{"formula": "Fe₂LaGe₂", "sg": "#139", "case": "-0.8% uniaxial strain along [100]", "xc": "HSE06", "computed VBM–CBM gap [eV]": 0.00, "experiment": "unstrained Fe2LaGe2 (I4/mmm): band gap 0 eV (a metal, no gap)"}
{"formula": "ordered In₀.₂₅Ga₀.₇₅As₀.₂₅P₀.₇₅", "sg": "#160", "xc": "r2SCAN", "computed VBM–CBM gap [eV]": 1.23}